First-principles data

HSE06+D3 run on hexagonal ordered GaTe₀.₅Se₀.₅ (space group P-6m2) finished: volumetric mass density = 5.166 g/cm3, average nearest-neighbour interatomic distance = 2.506 Å, cell parameter a = 3.924 Å, c lattice constant = 16.68 Å, average nearest-neighbor distance at the 4-coordinate Ga site = 2.536 Å
r²SCAN run on orthorhombic MgSiAsP (space group I2₁2₁2₁) finished: volumetric mass density = 2.977 g/cm3, average nearest-neighbour interatomic distance = 2.359 Å, cell parameter a = 5.779 Å, b-axis length = 5.854 Å, c lattice constant = 10.44 Å, average nearest-neighbor distance at the 4-coordinate Mg site = 2.581 Å
PBEsol run on Cd3SSeTe (space group P3m1) finished: volumetric mass density = 6.961 g/cm3, average nearest-neighbour interatomic distance = 2.798 Å, cell parameter a = 3.987 Å, c lattice constant = 9.981 Å, Cd-site bond distance averaged over the first neighbor shell = 2.848 Å
r²SCAN run on tetragonal MgY₂GeN₄ (space group I-42m) finished: volumetric mass density = 4.574 g/cm3, average nearest-neighbour interatomic distance = 2.025 Å, cell parameter a = 5.057 Å, c lattice constant = 9.389 Å, average nearest-neighbor distance at the 4-coordinate Y site = 2.236 Å
PBEsol run on ZrRu3Si2 (space group P6/mmm) finished: volumetric mass density = 8.287 g/cm3, average nearest-neighbour interatomic distance = 2.502 Å, cell parameter a = 5.368 Å, c lattice constant = 3.619 Å, average nearest-neighbor distance at the 8-coordinate Ru site = 2.533 Å
r²SCAN run on tetragonal lanthanum aluminum germanide (space group I4₁md) finished: volumetric mass density = 5.601 g/cm3, average nearest-neighbour interatomic distance = 2.738 Å, cell parameter a = 4.378 Å, c lattice constant = 14.76 Å, average nearest-neighbor distance at the 3-coordinate Al site = 2.494 Å; vs experiment: a = 4.339, c = 14.821 Å (tetragonal, ordered alpha-ThSi2 derivative, single crystal, 300 K, powder XRD)
PBEsol run on orthorhombic Fe₉Sn₂Si (space group Immm) finished: volumetric mass density = 8.737 g/cm3, average nearest-neighbour interatomic distance = 2.429 Å, cell parameter a = 4.056 Å, b-axis length = 5.921 Å, c lattice constant = 12.16 Å, average distance from Sn to its 8 nearest neighbors = 2.575 Å
r²SCAN run on monoclinic Ba₄PI₄Br (space group C2/m) finished: volumetric mass density = 4.168 g/cm3, average nearest-neighbour interatomic distance = 3.349 Å, cell parameter a = 21.46 Å, b-axis length = 4.844 Å, c lattice constant = 9.274 Å, conventional unit cell angle β = 105.2 deg
r²SCAN run on tetragonal NbIr₂ (space group I4/mmm) finished: volumetric mass density = 16.72 g/cm3, average nearest-neighbour interatomic distance = 2.716 Å, cell parameter a = 3.353 Å, c lattice constant = 8.433 Å, average nearest-neighbor distance at the 10-coordinate Ir site = 2.773 Å
r²SCAN run on trigonal YTlGeCl₆ (space group P312) finished: volumetric mass density = 3.360 g/cm3, average nearest-neighbour interatomic distance = 2.714 Å, cell parameter a = 6.938 Å, c lattice constant = 6.860 Å, average nearest-neighbor distance at the 2-coordinate Cl site = 2.659 Å
r²SCAN run on tetragonal Mg₃Pt₂Cu (space group P4/mmm) finished: volumetric mass density = 9.484 g/cm3, average nearest-neighbour interatomic distance = 2.713 Å, cell parameter a = 3.033 Å, c lattice constant = 10.02 Å, average nearest-neighbor distance at the 14-coordinate Pt site = 2.898 Å
r²SCAN run on tetragonal HfNiAg (space group I4mm) finished: volumetric mass density = 11.82 g/cm3, average nearest-neighbour interatomic distance = 2.685 Å, cell parameter a = 3.326 Å, c lattice constant = 8.765 Å, average nearest-neighbor distance at the 10-coordinate Ni site = 2.782 Å
HSE06 run on tetragonal ZrSnO₄ (space group I4₁/amd) finished: volumetric mass density = 5.797 g/cm3, average nearest-neighbour interatomic distance = 1.957 Å, cell parameter a = 6.786 Å, c lattice constant = 6.815 Å, average nearest-neighbor distance at the 8-coordinate Zr site = 2.244 Å
r²SCAN run on monoclinic Si₆CSn₃Ge₂ (space group C2) finished: volumetric mass density = 4.358 g/cm3, average nearest-neighbour interatomic distance = 2.268 Å, cell parameter a = 12.51 Å, b-axis length = 5.548 Å, c lattice constant = 7.919 Å, conventional unit cell angle β = 109.0 deg
r²SCAN run on cubic Cu₃PTe₄ (space group P-43m) finished: volumetric mass density = 5.909 g/cm3, average nearest-neighbour interatomic distance = 2.547 Å, cell parameter a = 5.903 Å, average nearest-neighbor distance at the 4-coordinate Te site = 2.557 Å
r²SCAN run on tetragonal Mg₃BeN₂O (space group P4/mmm) finished: volumetric mass density = 2.941 g/cm3, average nearest-neighbour interatomic distance = 1.824 Å, cell parameter a = 3.070 Å, c lattice constant = 7.548 Å, Mg-site bond distance averaged over the first neighbor shell = 2.167 Å